| formula | space group | system | functional | remark | atomic volume [A^3/atom] | expt. |
|---|---|---|---|---|---|---|
| InGaPSb | R3m | -1.5% biaxial strain in the (0001) plane | r2SCAN+D3(BJ)-ATM | - | 26 | - |
| Al4TeSe2S | P3m1 | - | LDA | - | 25 | - |
| V3PdCd8 | P4/mmm | - | PBE | not the ground state | 19 | - |
| Fe3Co2Pd2 | R3m | - | SevenNet-0 (machine-learned potential) | - | 13 | - |
| GeNiPt3Si3 | No. 6 | - | MACE-MPA-0 (machine-learned potential) | - | 15 | - |
| RuCo3Si4 | R3 | -3% uniaxial strain along [1-100] | PBEsol | - | 11 | - |
| galena (PbS) | No. 225 | ε_[001] = -0.75%, uniaxial | PET-OMat-S (machine-learned potential) | - | 27 | unstrained PbS (Fm-3m): volume = 26.15 Å³/atom (diffraction) |
| BaNb2O6Sr | No. 123 | under an applied pressure of 3 GPa | PET-MAD-S 1.6 (machine-learned potential) | - | 13 | - |